{"compound": "ruthenium tetraoxide (RuO4)", "space_group": "I-42m, tetragonal", "system": "under 6 GPa pressure", "method": "vdW-DF-C09", "wavenumber of the lowest-lying optical phonon at the Brillouin zone centre (negative if imaginary) [cm-1]": 170.6}
{"compound": "Bi2O2Te", "space_group": "I4/mmm", "system": "+0.8% biaxial strain in the (001) plane", "method": "TM", "V/N [Å³ per atom]": 20}
{"compound": "YBaB2O6", "space_group": "R-3, rhombohedral", "method": "PBEsol+SOC", "near-Fermi-level density of states (DOS, window half-width ≈ 0.2 eV) [states/eV per atom]": 0.847}
{"compound": "ordered KNa0.5Li0.5S0.5Se0.5", "space_group": "Pmm2, orthorhombic", "system": "biaxially strained by +1% in the (100) plane, cell otherwise fixed", "method": "r²SCAN", "wavenumber of the lowest-lying optical phonon at the Brillouin zone centre (negative if imaginary) [cm-1]": 72.87, "average electronic part of the relative permittivity": 3.451, "static refractive index n(0) averaged over directions": 1.858}
{"compound": "ordered In0.5Ga0.5Sb", "space_group": "C222, orthorhombic", "method": "PBEsol", "formation energy [eV/atom]": 0.0}
{"compound": "Cd4HgSeTe4", "space_group": "I-4m2", "method": "SOGGA", "V/N [Å³ per atom]": 33}
{"compound": "ordered NaMg0.5Zn0.5As", "space_group": "P-4m2, tetragonal", "method": "r²SCAN", "hole effective mass m_h* harmonically averaged over directions [m0]": 0.195}
{"compound": "CaTaP2 (calcium tantalum phosphide)", "space_group": "R-3m, rhombohedral", "method": "r²SCAN", "formation energy [eV/atom]": -1.1}
{"compound": "MgCuPdZn", "space_group": "F-43m", "method": "PBEsol", "B_0 [GPa]": 117}
{"compound": "Y3Ni2Au intermetallic", "space_group": "P4/mmm, tetragonal", "method": "PBEsol", "elastic stiffness coefficient c33 [GPa]": 149.0, "elastic stiffness coefficient c44 [GPa]": 33.45, "VRH Poisson's ratio": 0.335, "longitudinal acoustic velocity (polycrystalline average) [km s⁻¹]": 4.162, "aggregate shear-wave velocity V_S [km s⁻¹]": 2.076, "Debye temperature derived from elastic moduli [K]": 256.1}
{"compound": "YHOSe", "space_group": "P21/m, monoclinic", "method": "PBEsol", "remark": "doubtful", "hole effective mass m_h* harmonically averaged over directions [m0]": 0.794}
{"compound": "Ag3SbTe3", "space_group": "R3c", "method": "PBEsol", "VRH shear modulus G [GPa]": 13.24, "E_VRH [GPa]": 35.87, "elastic stiffness coefficient c11 [GPa]": 62.50, "elastic stiffness coefficient c12 [GPa]": 40.19, "elastic stiffness coefficient c13 [GPa]": 27.60}
{"compound": "Ba4PtP (barium platinum phosphide)", "space_group": "P2/m, monoclinic", "system": "(010) in-plane biaxial strain of -1%", "method": "r²SCAN", "V/N [Å³ per atom]": 48}
{"compound": "LaSc3InN5 (lanthanum scandium indium nitride)", "space_group": "Imm2, orthorhombic", "system": "in the unit cell of YSc3InN5", "method": "rev-vdW-DF2", "calculated band gap [eV]": 0.2}
{"compound": "BaSrSi (barium strontium silicide)", "space_group": "F-43m, cubic", "method": "r²SCAN", "V/N [Å³ per atom]": 40}
{"compound": "Ru3ZnSi2 (ruthenium zinc silicide)", "space_group": "P4/mmm, tetragonal", "method": "r²SCAN-L", "near-Fermi-level density of states (DOS, window half-width ≈ 0.2 eV) [states/eV per atom]": 0.624}
{"compound": "KHg2AlS4 (potassium mercury aluminum sulfide)", "space_group": "I222, orthorhombic", "system": "under 1 GPa pressure", "method": "PBEsol", "remark": "without LO-TO splitting", "maximum zone-center phonon frequency (no LO-TO splitting) [cm-1]": 439}
{"compound": "Pt5Al3", "space_group": "Cmmm", "method": "HSE06", "remark": "doubtful: it includes the strain energy of another functional's geometry", "formation energy [eV/atom]": -1.1, "observed": "Pt5Al3 (Pbam): formation enthalpy -704 kJ/mol (quoted from the de Boer and Pretorius compilations)"}
{"compound": "SrMg2H6 (strontium magnesium hydride)", "space_group": "P-31m, trigonal", "system": "(11-20) in-plane biaxial strain of -1.5%", "method": "HSE06", "calculated smallest direct gap [eV]": 4.018, "total energy per atom referenced to zero strain [meV atom⁻¹]": 1.266, "average of the two in-plane principal stresses (tension taken as positive) [GPa]": -1.055}
{"compound": "Ag2ScF5 (silver scandium fluoride)", "space_group": "Immm, orthorhombic", "system": "under 6 GPa pressure", "method": "r²SCAN", "total (electronic + ionic) dielectric constant": 8}
{"compound": "ordered CeMnSi0.25Ge0.75", "space_group": "I4mm, tetragonal", "method": "HSE06", "near-Fermi-level density of states (DOS, window half-width ≈ 0.4 eV) [states/eV per atom]": 0.726}
{"compound": "In3Ga2Al2Sb7 (indium gallium aluminum antimonide)", "space_group": "I-4m2, tetragonal", "method": "HSE06", "formation energy [eV/atom]": -0.2}
{"compound": "MoGeAs", "space_group": "P3212", "method": "HSE06", "V/N [Å³ per atom]": 15}
{"compound": "ordered Mg0.25Zn0.75O", "space_group": "P-43m, cubic", "system": "under 4 GPa pressure", "method": "PBEsol", "V/N [Å³ per atom]": 12}